According to MACE-MPA-0 (machine-learned potential), Fe4As3PSe4 (space group P-1) (P-1 order with 50% unlike pairs) has a mean atomic volume of 15.4 A^3/atom.
At the HSE06 level, Nb4GaS8 (space group F-43m) (at 4 GPa) shows a density of electronic states g(E) within roughly 0.4 eV on either side of the Fermi level of 0.404 states/eV per atom.
According to r2SCAN, Zn4Mg3Se3Te4 (space group R3m, rhombohedral) has a hole eff. mass (directional harmonic avg.) of 0.423 m_e.
According to r2SCAN+SOC, CeAu2Ga2 (space group I4/mmm) (remark: doubtful) has a magnetic moment of 0.20 μB per atom.
At the GW (G0W0 from PBE) level, PtS (space group P42/mmc) shows a calculated energy gap of 1.09 eV. Measurements on it find a band gap of 0.64 eV (tetragonal, B17, polycrystal, thermal gap, p-type).
At the MACE-MPA-0 (machine-learned potential) level, InScGe2O7 (space group C2) (C2 order with 100% unlike pairs) shows a mean atomic volume of 13.2 A^3/atom.
According to TPSS, BaSn (space group Cmcm) (remark: doubtful) has a density of electronic states g(E) within roughly 0.2 eV on either side of the Fermi level of 0.460 states/eV per atom.
At the PET-OMAD-S (machine-learned potential) level, SrY2S4 (space group P2/m, monoclinic) shows a mean atomic volume of 26.2 A^3/atom.
According to r2SCAN, MnCo4Te6 (space group R-3, rhombohedral) (-2% (0001) biaxial strain) (remark: not the ground state) has a density of electronic states g(E) within roughly 0.4 eV on either side of the Fermi level of 0.403 states/eV per atom, a DOS spin polarization near E_F of 45.54 % and a maximum spin magnetic moment on a single atom of 4.061 Bohr magnetons.
According to HSE06, CuGaC4N4 (space group P-43m, cubic) has a density of 1.951 g/cm^3, an average nearest-neighbor distance of 1.316 Å, a lattice constant a of 5.867 Å and a mean distance between the gallium site and the 4 closest atoms of 1.957 Å. In experiments on CuGaC4N4 (P-43m), a = 5.729 Å (X-ray powder diffraction).
According to r2SCAN, Ba2Rh2Zn (space group Immm, orthorhombic) (remark: doubtful) has an energy relative to the R-3m phase of 14.39 meV atom⁻¹.
According to r2SCAN+D3(BJ), VSnNbS6 (space group Cm, monoclinic) has a formation enthalpy of -0.94 eV/atom.